Within LDA, calcium silicide (CaSi₂) in Fm3̄m, no. 225 is found to have a formation energy of 0.38 eV per atom. In experiments on CaSi2 (C12, R-3m), the formation enthalpy is -151 kJ/mol (298 K).
aluminum nitride (AlN) (+0.75% biaxial strain in the (0001) plane) was studied in GLLB-SC, where its calculated smallest direct gap equals 6.234 eV. In the lab, unstrained AlN (wurtzite, P63mc) shows a band gap of 6.02 eV (298 K).
iron gallium antimonide (Fe₂GaSb) in P2₁, no. 4 was studied in SevenNet-0 (machine-learned potential), where its shear modulus (Hill average) equals 27.85 GPa, its Young's modulus (Hill average) equals 77.77 GPa, its Poisson's ratio (Hill average) equals 0.396, its longitudinal speed of sound in a polycrystal equals 4.325 km/s, its transverse speed of sound in a polycrystal equals 1.793 km/s and its elastic Debye temperature equals 247.5 K.
AlNbO4 in P-4m2 was studied in r2SCAN, where its volume equals 9.8 Å³ per atom.
bismuth vanadium selenide (BiVSe₄) in P6̄m2, no. 187 (+1.5% shear strain between [11-20] and [0001]) was studied in PBE+D3(BJ), where its density of states within about 0.2 eV of the Fermi level equals 0.527 states/eV per atom, its spin polarisation near the Fermi level equals -8.03 %, its largest spin moment on one atom equals 0.992 μB, its energy relative to the unstrained cell equals -0.005 meV/atom and its shear stress equals -0.015 GPa.
Within PBEsol, the Hf-Mn-Sn compound HfMn₆Sn₆ in P6/mmm, no. 191 (+1.5% uniaxial strain along [0001]) is found to have a density of states within about 0.4 eV of the Fermi level of 0.552 states/eV per atom, a spin polarisation near the Fermi level of -2.71 %, a largest spin moment on one atom of 2.285 μB, an energy relative to the unstrained cell of 2.677 meV/atom and a uniaxial stress, positive in tension of 3.609 GPa. Experimentally, unstrained HfMn6Sn6 (P6/mmm) has an ordered moment of 2.18 μB (for Mn, at 2 K, by neutron diffraction).
1T-SnSSe was studied in PBE+D3(BJ), where its electron effective mass equals 0.32 electron masses.
orthorhombic SiS₂ was studied in PBE+D3(BJ) (remark: without LO-TO splitting), where its highest zone-center phonon equals 612 cm⁻¹. Experiment gives it a highest zone-centre phonon of 630 cm⁻¹ (bulk chain structure of edge-sharing tetrahedra, Raman).
tantalum niobium phosphide (TaNbP₂) in Imm2, no. 44 (+1% uniaxial strain along [010]) was studied in r2SCAN, where its energy relative to the unstrained cell equals 1.341 meV/atom and its uniaxial stress, positive in tension equals 2.729 GPa.
Within MACE-MPA-0 (machine-learned potential), the Mn-Ni compound Mn₂Ni in P4/nmm, no. 129 is found to have a volume of 11.3 Å³ per atom.
Within PBE, an ultrathin sheet of Sb₂SeTe₂ (+1% biaxial strain in its plane) is found to have a calculated smallest direct gap of 0.876 eV.
Within PBE+D2, the Fe-Co-Cu compound Fe₂Co₃Cu₃ in P4mm, no. 99 is found to have a magnetic moment of 1.29 μB per atom.
Within PBE, InCu3O2 in Pmma is found to have a volume of 16.2 Å³ per atom.
Ti₂S₃O in Amm2, no. 38 (+1.6% uniaxial strain along [010]) was studied in PBEsol, where its lattice constant a equals 3.231 Å, its lattice constant b equals 8.378 Å, its lattice constant c equals 7.255 Å, its density equals 3.516 g/cm³, its mean distance to the nearest neighbour equals 2.166 Å and its shortest distance from O to its first shell of neighbours equals 1.925 Å.
Within r2SCAN, Li2VNbO6 in R3 is found to have a volume of 10.0 Å³ per atom.
tungsten oxide (WO) in Pm3̄m, no. 221 was studied in PBEsol, where its volume equals 11.5 Å³ per atom.